Computed values

1. WCo2 (Fd-3m), on the lattice of TaCo2: r2SCAN+rVV10 total magnetic moment per atom 1.39 μ_B/atom
2. MnAu2Ga (Fm-3m), uniaxial strain ε = -1.2% along [110]: HSE06 hybrid DFT total magnetic moment per atom 1.12 μ_B/atom
3. TaCr2SiC4 (P3m1), at p = 4.5 GPa: DFT (PBEsol) total magnetic moment per atom 0.38 μ_B/atom
4. CaNi4O8 (R-3m), uniaxial ε_[0001] = -1.5%, ε_⊥ = 0: DFT (PBEsol) total magnetic moment per atom 0.14 μ_B/atom
5. TiNbO4 (I-4m2), uniaxial strain ε = -2% along [001]: r2SCAN meta-GGA total magnetic moment per atom 0.11 μ_B/atom
6. α-O, at p = 1.5 GPa: Hartree-Fock total magnetic moment per atom 1.00 μ_B/atom
7. Ba2V2Se2OF2 (I4/mmm): HSE06 hybrid DFT (remark: not the ground state) total magnetic moment per atom 0.67 μ_B/atom
8. Y3Fe2Hg (P4/mmm): DFT-LDA (remark: not the ground state) total magnetic moment per atom 0.34 μ_B/atom
9. CaMgVI6 (P312), (0001) plane strained biaxially by +2%, remaining dimensions unchanged: r2SCAN+rVV10 total magnetic moment per atom 0.33 μ_B/atom
10. ZrMoS2Te2 (P-6m2): HSE06 hybrid DFT total magnetic moment per atom 0.00 μ_B/atom
11. CeAu2Al (Fm-3m), constrained to the CeAu2In lattice: TASK total magnetic moment per atom 0.22 μ_B/atom
12. CdCo3O4 (P-4m2): rev-vdW-DF2 (remark: not the ground state) total magnetic moment per atom 1.00 μ_B/atom
13. Fe3MnB2 (Fmm2): r2SCAN meta-GGA total magnetic moment per atom 1.61 μ_B/atom
14. GdFe2 (F-43m): PBEsol+U total magnetic moment per atom 1.00 μ_B/atom; vs experiment: GdFe2 (C15, Fd-3m): saturation moment per atom = 1.12 μB
15. Heusler MnPd2Ge (Fm-3m): optB86b-vdW total magnetic moment per atom 1.02 μ_B/atom; vs experiment: saturation moment per atom = 0.8 μB (L21, spontaneous magnetisation at 4.2 or 5 K)
16. CuC2N2Se2 (P-1): HISS total magnetic moment per atom 0.14 μ_B/atom
17. CoNi3 (I4/mmm): r2SCAN+rVV10 total magnetic moment per atom 0.99 μ_B/atom; vs experiment: CoNi3 (alloy, Fm-3m): saturation moment per atom = 0.9625 μB (magnetic induction)
18. MnIr3Al2 (P-3m1): r2SCAN meta-GGA total magnetic moment per atom 0.71 μ_B/atom
19. Ti2PdAl3 (R-3m): HISS total magnetic moment per atom 0.47 μ_B/atom
20. MnFe2Pt3 (P2/m), on the lattice of MnFe2Ni3: rVV10+SOC (remark: doubtful) total magnetic moment per atom 0.30 μ_B/atom
21. InGaAlVAs4 (Pm), uniaxial ε_[100] = +2.4%, ε_⊥ = 0: HSE06 hybrid DFT total magnetic moment per atom 0.25 μ_B/atom
22. CuCrSe2 (R3m), at 5 GPa: DFT-LDA total magnetic moment per atom 0.75 μ_B/atom
23. Fe2BiSbO8 (Immm), uniaxial strain ε = +2.4% along [100]: DFT (PBEsol) total magnetic moment per atom 0.00 μ_B/atom
24. FePt2 (C2/m): HSEsol total magnetic moment per atom 1.29 μ_B/atom
25. CoPt3O6 (Cmmm): r2SCAN+rVV10 (remark: not the ground state) total magnetic moment per atom 0.30 μ_B/atom
26. gamma′-Ni3Al (Pm-3m): LDA+SOC total magnetic moment per atom 0.14 μ_B/atom; vs experiment: saturation moment per atom = 0.0575 μB (L12)
27. MoRuNiAl (F-43m), on the lattice of TiRuNiAl: WC total magnetic moment per atom 0.17 μ_B/atom
28. TiAg5 (P4/mmm), on the lattice of HfAg5: r2SCAN+rVV10 total magnetic moment per atom 0.23 μ_B/atom
29. Ti3VCr2N6 (C2/m): HSE12 total magnetic moment per atom 0.58 μ_B/atom
30. MnRhPtIn (F-43m): rSCAN total magnetic moment per atom 1.25 μ_B/atom
31. Co2NiAl (P4/mmm), -2% uniaxial strain along [110]: r2SCAN+rVV10 total magnetic moment per atom 0.78 μ_B/atom
32. FeIr5 (Cmmm): DFT (PBEsol) total magnetic moment per atom 0.00 μ_B/atom